{"compound": "hexagonal CdIn2GeO6", "space_group": "P-6m2, #187", "method": "DFT (LDA)", "volume [Å³/atom]": 12.7}
{"compound": "K2NaAlF6", "space_group": "Fm-3m", "expt.": "volume = 13.36 Å³/atom (diffraction)", "method": "PET-MAD-S 1.6 (machine-learned potential)", "volume [Å³/atom]": 13.2}
{"compound": "monoclinic HfO2", "space_group": "P2_1/c, #14", "expt.": "volume = 11.53 Å³/atom (diffraction)", "method": "PET-MAD-S 1.6 (machine-learned potential)", "volume [Å³/atom]": 11.6}
{"compound": "CSi5", "space_group": "P-6m2", "system": "+0.5% biaxial strain in the (0001) plane", "method": "DFT-PBEsol", "volume [Å³/atom]": 16.6}
{"compound": "monoclinic Na3Cu5O4", "space_group": "Cm, #8", "system": "-1.6% biaxial strain in the (001) plane", "method": "DFT-PBEsol", "volume [Å³/atom]": 13.5}
{"compound": "triclinic Ag2Ga2SeS3", "space_group": "P1, #1", "system": "P1 order with 50% unlike pairs", "method": "MACE-MPA-0 (machine-learned potential)", "volume [Å³/atom]": 23.6}
{"compound": "Sr2GdAs2P4", "space_group": "P21/c", "method": "PBE+U", "volume [Å³/atom]": 24.4}
{"compound": "Nb3WO8", "space_group": "Cmmm", "method": "DFT-PBEsol", "volume [Å³/atom]": 11.5}
{"compound": "Ti3AlSi", "space_group": "Pm-3m", "method": "DFT (r2SCAN)", "volume [Å³/atom]": 19.2}
{"compound": "tetragonal LaSi2", "space_group": "I4/mmm, #139", "method": "DFT (r2SCAN)", "volume [Å³/atom]": 26.1}
{"compound": "GeSiO4", "space_group": "C2", "system": "+1.2% uniaxial strain along [100]", "method": "SevenNet-l3i5 (machine-learned potential)", "volume [Å³/atom]": 16.5}
{"compound": "monoclinic FeCo2Nb2O8", "space_group": "C2/c, #15", "method": "PBE+U", "volume [Å³/atom]": 11.7}
{"compound": "orthorhombic PtNi3", "space_group": "Cmmm, #65", "method": "MACE-MPA-0 (machine-learned potential)", "volume [Å³/atom]": 12.3}
{"compound": "orthorhombic Ti3WAl8", "space_group": "Amm2, #38", "method": "DFT (r2SCAN)", "volume [Å³/atom]": 15.5}
{"compound": "tetragonal PbHfO2S", "space_group": "P4/mmm, #123", "system": "at 15 GPa", "method": "DFT-PBE", "volume [Å³/atom]": 16.0}
{"compound": "orthorhombic SiH4", "space_group": "Cmcm, #63", "method": "DFT-PBEsol", "volume [Å³/atom]": 6.8}
{"compound": "Si-III", "expt.": "volume = 18.26 Å³/atom (diffraction)", "method": "CHGNet 0.3.0 (machine-learned potential)", "volume [Å³/atom]": 18.9}
{"compound": "tetragonal ordered Al0.5Ga0.5As", "space_group": "P-4m2, #115", "system": "+0.8% biaxial strain in the (001) plane", "method": "PET-OMat-S (machine-learned potential)", "volume [Å³/atom]": 23.9}
{"compound": "thortveitite-type Sc2Si2O7", "system": "+1% biaxial strain in the (001) plane", "expt.": "unstrained Sc2Si2O7 (C2/m): volume = 11.47 Å³/atom (diffraction)", "method": "rigid-ion Morse (force field)", "volume [Å³/atom]": 11.8}
{"compound": "monoclinic Pb2CGe", "space_group": "Cm, #8", "method": "PET-MAD-S 1.6 (machine-learned potential)", "volume [Å³/atom]": 24.5}
{"compound": "rhombohedral FeCoSi4", "space_group": "R-3m, #166", "system": "+1.2% uniaxial strain along [1-100]", "method": "PET-OMat-S (machine-learned potential)", "volume [Å³/atom]": 13.1}
{"compound": "LaCN2Cl", "space_group": "P21/m", "system": "+4.5% biaxial strain in the (001) plane", "expt.": "unstrained LaCN2Cl (P21/m): volume = 15.92 Å³/atom (diffraction)", "method": "PET-OMAD-S (machine-learned potential)", "volume [Å³/atom]": 16.9}
{"compound": "ZrTa2Mo3C6", "space_group": "P2/m", "system": "+1.6% biaxial strain in the (001) plane", "method": "PET-MAD-S 1.6 (machine-learned potential)", "volume [Å³/atom]": 11.1}
{"compound": "CsCl-type LiAu", "space_group": "Pm-3m, #221", "method": "DFT-PBEsol", "volume [Å³/atom]": 14.3}
{"compound": "trigonal ordered InSb0.25As0.75", "space_group": "P3m1, #156", "system": "+0.8% biaxial strain in the (0001) plane", "method": "SevenNet-l3i5 (machine-learned potential)", "volume [Å³/atom]": 31.5}
{"compound": "monoclinic Co4Cu", "space_group": "Cm, #8", "system": "-2% uniaxial strain along [100]", "method": "SevenNet-0 (machine-learned potential)", "volume [Å³/atom]": 11.1}
{"compound": "Y2CdO4", "space_group": "I4/mmm", "system": "at 4 GPa", "method": "DFT-PBEsol", "volume [Å³/atom]": 13.1}
{"compound": "Pb2ZrSnO6", "space_group": "Pmm2", "method": "revPBE", "volume [Å³/atom]": 15.1}
{"compound": "tetragonal LuTaO4", "space_group": "P-4m2, #115", "expt.": "LuTaO4 (P2/c): volume = 11.92 Å³/atom (diffraction)", "method": "MACE-MPA-0+D3(BJ) (machine-learned potential)", "volume [Å³/atom]": 10.9}
{"compound": "hexagonal SrGaSn", "space_group": "P6_3/mmc, #194", "expt.": "volume = 27.91 Å³/atom (diffraction)", "method": "MACE-MPA-0 (machine-learned potential)", "volume [Å³/atom]": 28.4}
{"compound": "beta-pyrochlore CsOs2O6", "system": "+1.5% biaxial strain in the (001) plane", "method": "DFT (r2SCAN)", "volume [Å³/atom]": 15.0}
{"compound": "tetragonal SrPbSn2O6", "space_group": "I-42m, #121", "method": "DFT-PBE", "volume [Å³/atom]": 13.9}